BaRhSeO6 (space group P312, no. 149)
functional: PBEsol
volume: 14.2 Å³/atom

Cr3FeCo4 (space group I4/mmm, no. 139), +1.5% (001) biaxial strain
functional: MEAM (force field)
remark: doubtful: it relaxed to a cell whose proportions differ from the given one's by over 8%
volume: 11.4 Å³/atom

Y2Al3Si2 (space group C2/m, no. 12), -2.4% (100) biaxial strain
functional: MACE-MPA-0 (machine-learned potential)
volume: 18.4 Å³/atom
experimental value: unstrained Y2Al3Si2 (C2/m): volume 19.11 Å³/atom (293 K, diffraction)

Ca2Co2SiN (space group Immm, no. 71), -1.5% (010) biaxial strain
functional: MACE-MPA-0 (machine-learned potential)
volume: 15.9 Å³/atom

Mn2GeAl (space group P4/mmm)
functional: MACE-MPA-0 (machine-learned potential)
volume: 13.0 Å³/atom

TiSi3VC5 (space group P3m1, no. 156)
functional: GAM
volume: 11.1 Å³/atom

Y6IrO12 (space group R-3, no. 148)
functional: MACE-MPA-0 (machine-learned potential)
volume: 13.9 Å³/atom

Cu2Ga2STe3 (space group Pc), P1 order with 42% unlike pairs
functional: MACE-MPA-0 (machine-learned potential)
volume: 25.9 Å³/atom

Zr2CoNiSb2 (space group P-4m2, no. 115)
functional: PBEsol
volume: 18.4 Å³/atom

MgBeSi2As4 (space group I-4, no. 82), -2% (001) biaxial strain
functional: MN15
volume: 20.4 Å³/atom

PbVO3 (space group P4/mmm, no. 123)
functional: HSE06
volume: 11.4 Å³/atom
experimental value: PbVO3 (P4mm): volume 13.45 Å³/atom (90 K, diffraction)

BaSn (space group Cmcm)
functional: PBEsol
volume: 38.1 Å³/atom
experimental value: volume 38.53 Å³/atom (diffraction)